Crystal, Space group, System, experiment, Method, Volume [Å³ per atom]
AuIn3O6, No. 2, -, -, r²SCAN, 12.4
GeO28Sn3Ti4Y8, No. 10, -, -, r2SCANh, 11.9
La4Ni2Ru, No. 122, -, -, r2SCAN+rVV10, 24.7
S3SnTi, No. 62, -, -, r2SCAN+rVV10, 21.5
BCo6Si2, No. 44, -, -, r²SCAN, 10.0
LuFe10Si2, C2/m, -, -, r²SCAN, 12.7
B4Cr3, No. 71, -, volume 8.20 Å³/atom (diffraction), GGA-PBEsol, 7.8
Al16Pb7SbTe32, No. 97, -, -, HSEsol, 30.7
In4LiPd, No. 140, -, -, r2SCAN+rVV10, 20.8
CdZn7Ta8O28, C2, no spin, -, r2SCANh, 13.5
W5Si3, I4/mcm, -, -, r²SCAN, 14.3
Bi16O40S7Si, No. 1, -, -, HSE, 14.6
double perovskite AlNbO6Sr2, -, -, -, HSE, 11.7
matlockite-type BaBrF, No. 129, -, volume 25.20 Å³/atom (diffraction), r²SCAN, 25.5
CaNi5Zn7, Imm2, -, -, r²SCAN, 13.5
GeS2, No. 14, -, GeS2 (I-42d): volume 22.88 Å³/atom (diffraction), r2SCAN+rVV10, 24.2